Within SevenNet-0 (machine-learned potential), chalcopyrite CuInS2 (space group I-42d) is found to have a formation energy from the elements of -0.49 eV/atom. In experiments on it, the formation enthalpy is -222 kJ/mol, or -0.574 eV per atom (give or take 0.034, from 902 to 1,110 K, by Knudsen-cell mass spectrometry).